Calculated properties

When AlYLa2O6 [R-3] is calculated with PBE, the volume is 13.3 Å³/atom. We ran PBEsol on CdSiSb2 [P4/mmm] (remark: doubtful) and found that its mean Fermi velocity is 9.335 10⁵ m/s. When Au3Ge [Fm-3m] is calculated with WC, the density of states within about 0.2 eV of the Fermi level is 0.200 states/eV per atom and the mean Fermi velocity is 11.17 10⁵ m/s. We ran PBEsol on InBN2 [R3] (constrained to the ScBN2 lattice) (remark: doubtful) and found that its density of states within about 0.4 eV of the Fermi level is 0.108 states/eV per atom. When SbTaC2 [R3m] is calculated with PBEsol+D3(BJ)+SOC, the volume is 17.2 Å³/atom. We ran PBEsol on NiCo2FeB2 [Cm] ((010) biaxial strain, ε = +1%) (remark: doubtful) and found that its magnetic moment is 0.63 μB/atom. We ran r2SCAN on Ti2SnPb3O9 [Pmm2] (remark: doubtful) and found that its hole mass (harmonic mean over directions) is 0.579 m_e. We ran r2SCAN on SnReS2Te2 [Imm2] (+1% biaxial strain in (100), no Poisson relaxation) and found that its density of states within about 0.4 eV of the Fermi level is 0.352 states/eV per atom, its energy relative to the unstrained cell is 0.764 meV/atom and its mean in-plane stress, positive in tension is 0.553 GPa. We ran LDA on wurtzite AlP [P63mc] and found that its volume is 20.2 Å³/atom. We ran PBEsol on rock-salt CaS [Fm-3m] (remark: without LO-TO splitting) and found that its highest zone-center phonon is 230 cm-1. As measured, it has a highest zone-centre phonon of 229 cm⁻¹ (single crystal, infrared reflection). We ran LDA on a sheet of IrO2 (+2% biaxial strain in its plane) (remark: doubtful) and found that its energy relative to the unstrained cell is 13.75 meV/atom. When a sheet of InCr3O4Cl4 (-1.5% biaxial strain in its plane) is calculated with PBEsol, the electron effective mass is 1.08 m_e. We ran PBE on Ba2LaNbO6 [C2/m] (+2% biaxial strain in the (100) plane) and found that its energy relative to the unstrained cell is 9.295 meV/atom and its mean in-plane stress, positive in tension is 4.553 GPa. When CoRhRuNb [Pmmm] is calculated with PET-OMat-S (machine-learned potential), the shear modulus (Hill average) is 124.0 GPa, the Young's modulus (Hill average) is 315.9 GPa, the Poisson's ratio (Hill average) is 0.274, the longitudinal speed of sound in a polycrystal is 6.137 km/s, the transverse speed of sound in a polycrystal is 3.424 km/s and the elastic Debye temperature is 471.3 K. When Ni5Zn2Al3 [P4/mmm] (+1% biaxial strain in the (100) plane) is calculated with WC, the computed band gap is 0.00 eV. We ran SevenNet-0 (machine-learned potential) on LaRbAsCl [R3m] ((0001) biaxial strain, ε = +1%) and found that its energy relative to the unstrained cell is 1.340 meV/atom and its mean in-plane stress, positive in tension is 0.548 GPa. We ran PET-OMat-S (machine-learned potential) on an isolated sheet of NbSSe (+1% in-plane biaxial strain) and found that its lowest optical phonon at the zone centre (negative if imaginary) is 154.0 cm⁻¹. We ran PBE on an isolated sheet of Cd2AsBr (remark: doubtful: the k-mesh, or the interpolation on it, may be too coarse; without LO-TO splitting) and found that its highest zone-center phonon is 196 cm-1. When Ga2PdLi [Pm-3m] is calculated with SevenNet-l3i5 (machine-learned potential), the volume is 15.4 Å³/atom. Experimentally, Ga2PdLi (Fm-3m) has a volume of 13.87 Å³/atom (diffraction). We ran PBE+D3(BJ) on ordered In0.6Al0.4As0.6P0.4 [R3m] and found that its volume is 25.4 Å³/atom. We ran PBEsol on Gd2AuAs4 [P-4m2] and found that its density of states within about 0.2 eV of the Fermi level is 0.481 states/eV per atom, its spin polarisation near the Fermi level is -8.75 % and its largest spin moment on one atom is 6.770 μB. We ran LAK on orthorhombic NiGe [Pnma] and found that its density of states within about 0.4 eV of the Fermi level is 0.285 states/eV per atom. We ran PBEsol on CuPt-ordered Ga0.5Al0.5As (+1.5% uniaxial deformation along [0001]) (remark: without LO-TO splitting) and found that its highest zone-center phonon is 352 cm-1. We ran HSE03 on TiSnBa2O6 [P4mm] (+1.5% shear deformation between [001] and [100]) and found that its computed smallest direct gap is 4.350 eV. When AlInScN3 [P3m1] ((0001) biaxial strain, ε = +1%) is calculated with GW (G0W0 from PBE), the computed smallest direct gap is 3.329 eV. We ran PET-OMat-S (machine-learned potential) on Ga2AlLi2As [P3m1] ((10-10) biaxial strain, ε = -1.5%) and found that its energy relative to the unstrained cell is 2.205 meV/atom and its mean in-plane stress, positive in tension is -1.346 GPa. When vacancy-ordered double perovskite MoRb2Cl6 is calculated with r2SCAN, the volume is 27.8 Å³/atom. We ran PET-OMat-S (machine-learned potential) on TiSrO3 [P4mm] (external pressure of 15 GPa) and found that its volume is 11.4 Å³/atom. Measurements on TiSrO3 (Pm-3m) at ambient pressure find a volume of 11.91 Å³/atom (diffraction). When Na2Mg3P2S [P4/mmm] ((001) biaxial strain, ε = -2.4%) is calculated with PBEsol, the lattice constant a is 3.755 Å, the lattice constant c is 10.24 Å, the density is 2.450 g/cm³, the mean distance to the nearest neighbour is 2.582 Å, the shortest distance from Na to its first shell of neighbours is 2.655 Å and the longest distance from Na to its first shell of neighbours is 3.278 Å. When CrNbN2 [P4/mmm] (spins alternating (110) planes) is calculated with PBEsol, the volume is 9.7 Å³/atom. When Mo3NbS8 [Pmm2] is calculated with LDA, the density of states within about 0.4 eV of the Fermi level is 0.238 states/eV per atom. We ran PBE on ordered Hf0.5Ti0.5O2 [I-4m2] (external pressure of 10 GPa) and found that its computed smallest direct gap is 2.573 eV.